| Formula | Symmetry | Case | measured | Theory | Remark | Result |
|---|---|---|---|---|---|---|
| β-BiI | - | +2.4% (100) biaxial strain | unstrained BiI (C2/m): volume = 39.78 Å³/atom (diffraction) | PET-MAD-S 1.6+D3(BJ) (machine-learned potential) | - | average volume per atom 42 Å3/atom |
| cubic Rb3Bi | - | - | - | SevenNet-0 (machine-learned potential) | - | ΔHf -0.3 eV atom⁻¹ |
| rhombohedral SrBiFeMnO6 | #146 | - | - | LDA | - | largest on-site spin moment 3.764 μB |
| alpha-cristobalite GeO2 | - | - | GeO2 (amorphous): shear modulus = 18 GPa, Young's modulus = 43 GPa | r²SCAN+SOC | - | arithmetic mean of the Voigt and Reuss shear moduli 25.80 GPa; E_VRH 54.54 GPa; elastic stiffness coefficient c11 49.10 GPa; elastic stiffness coefficient c12 2.36 GPa; elastic stiffness coefficient c13 9.65 GPa |
| tetragonal CoNiIn2 | #123 | -0.8% (001) biaxial strain | - | MACE-MPA-0 (machine-learned potential) | - | average volume per atom 15 Å3/atom |
| 1T-NiTe2 | - | -0.75% (10-10) biaxial strain | unstrained NiTe2 (CdI2 type, P-3m1): density = 7.52 g/cm³ (X-ray density, second preparation, X-ray powder diffraction); unstrained NiTe2 (melonite, cadmium iodide type, P-3m1): a = 3.869, c = 5.308 Å | PBE+D3(BJ) | - | lattice constant c 5.083 angstrom; ρ 8.057 g/cc; ⟨dNN⟩ 2.570 angstrom; distance from tellurium to the closest atom in its first coordination shell 2.570 angstrom; distance from tellurium to the furthest atom in its first coordination sphere 2.575 angstrom; strain along the (10-10) plane normal 0.602 % |
| TiN | - | under uniaxial strain of +0.5% in the [001] direction | - | LDA | - | lowest zone-centre optic mode frequency (negative when imaginary) 536.0 cm^-1 |
| orthorhombic Rb2Zn3GeAs4 | #21 | - | - | PET-OMat-S (machine-learned potential) | - | average volume per atom 26 Å3/atom |
| trigonal Li3LaPBi | #156 | - | - | SevenNet-0 (machine-learned potential) | - | elastic stiffness coefficient c44 20.74 GPa; Poisson's ratio (Hill) 0.305; aggregate compressional wave velocity VP 3.821 km/s; polycrystalline shear wave velocity 2.022 km/s; ΘD (elastic) 242.9 K |
| monoclinic LaLuTaNbO8 | #3 | under biaxial strain of +2% in the (010) plane, other dimensions fixed | - | LAK | - | orientationally averaged effective hole mass (harmonic average) 2.148 mₑ |
| hexagonal SnC | #186 | initial symmetry P63mc, configuration 1 | - | PET-MAD-S 1.6 (machine-learned potential) | - | average volume per atom 16 Å3/atom |
| tetragonal TiO2 | #136 | lattice parameters set to GeO2 values | - | PBEsol | - | ⟨dNN⟩ 1.892 angstrom; average distance from the Ti site to its 6 nearest neighbors 1.898 angstrom |
| rhombohedral AlB4N5 | #160 | - | - | WC | - | orientationally averaged effective hole mass (harmonic average) 0.982 mₑ |
| SrRuO3 | I4/mcm | -1% biaxial strain in the (001) plane | unstrained SrRuO3 (Pnma): volume = 12.08 Å³/atom (diffraction) | PBE | - | average volume per atom 12 Å3/atom |
| tetragonal La2PbSnSe6 | #87 | - | - | MACE-MPA-0 (machine-learned potential) | - | ΔHf -0.9 eV atom⁻¹ |
| tetragonal Ta2SiC | #123 | - | - | r2SCAN | - | near-Fermi-level density of states (DOS, window half-width ≈ 0.2 eV) 0.427 states/eV per atom; mean Fermi velocity ⟨vF⟩ 7.248 10⁵ m/s; arithmetic mean of the Voigt and Reuss shear moduli 128.1 GPa; E_VRH 322.5 GPa; elastic stiffness coefficient c11 389.4 GPa; elastic stiffness coefficient c12 196.1 GPa |
| GaSb | - | - | - | r2SCAN | - | average volume per atom 29 Å3/atom |
| monoclinic La3LuO6 | #8 | - | - | PBE | doubtful: it includes the strain energy of another functional's geometry | ΔHf -3.3 eV atom⁻¹ |
| tetragonal CoNi3CuAl5 | #99 | - | - | PBEsol | - | average volume per atom 12 Å3/atom |
| monoclinic Si2CO6 | #5 | under uniaxial strain of -1.2% in the [010] direction | - | PBE | - | orientationally averaged effective hole mass (harmonic average) 2.784 mₑ |
| tetragonal MnFePtPd | #99 | - | - | MACE-MPA-0 (machine-learned potential) | - | elastic stiffness coefficient c11 176.7 GPa; elastic stiffness coefficient c12 235.6 GPa; elastic stiffness coefficient c13 145.0 GPa; elastic stiffness coefficient c33 240.6 GPa; elastic stiffness coefficient c44 85.39 GPa; maximum zone-centre phonon frequency ω_max of the modelled cell 223.8 cm^-1 |
| Rb2PbClF6 | Fm-3m | on the lattice of Cs2PbClF6 | - | TPSS | - | near-Fermi-level density of states (DOS, window half-width ≈ 0.2 eV) 0.930 states/eV per atom |
| HfZr3S8 | P-4m2 | - | - | PBEsol | - | theoretical Eg (direct) 0.749 eV |
| SnBiSbTe4 | - | isolated sheet | - | LDA | - | unit-cell parameter a 4.283 angstrom; ⟨dNN⟩ 3.028 angstrom; geometric thickness (center to center of the outermost atoms) 11.01 angstrom |
| PdCuAuSn | Pmm2 | -1.2% biaxial strain in the (100) plane | - | r²SCAN+rVV10 | - | near-Fermi-level density of states (DOS, window half-width ≈ 0.2 eV) 0.336 states/eV per atom |
| ScSi2TaO8 | I-4m2 | +1.5% biaxial strain in the (110) plane, other dimensions held | - | r²SCANh | - | theoretical Eg (direct) 5.170 eV |
| Ni | - | -2.25% [110] uniaxial strain, lateral dimensions fixed | unstrained Ni (Fm-3m): ordered moment = 0.62 μB (for Ni, neutron scattering) | PBE | - | near-Fermi-level density of states (DOS, window half-width ≈ 0.2 eV) 1.637 states/eV per atom; mean Fermi velocity ⟨vF⟩ 2.911 10⁵ m/s; near-EF spin polarization -79.35 %; largest on-site spin moment 0.669 μB; energy difference ΔE with respect to the unstrained lattice 7.290 meV atom⁻¹; applied uniaxial stress (σ > 0 for tension) -9.174 GPa |
| VSe2 | - | sheet, on the lattice of NbSe2 | - | MS2 | - | theoretical bandgap energy 0.3 eV |
| hexagonal TiPBr | #187 | - | - | vdW-DF2 | - | average volume per atom 26 Å3/atom |
| rhombohedral SnGeIn2Te5 | #160 | - | - | rSCAN | - | theoretical bandgap energy 0.0 eV |
| trigonal ordered CdS0.5Se0.5 | #156 | under uniaxial strain of +2% in the [0001] direction | - | PBE+D3(BJ) | - | average volume per atom 27 Å3/atom |
| monoclinic ordered PdGe0.5Si0.5 | #4 | - | - | PET-OMAD-S (machine-learned potential) | doubtful: it relaxed to a cell whose proportions differ from the given one's by over 8% | lowest zone-centre optic mode frequency (negative when imaginary) 65.98 cm^-1 |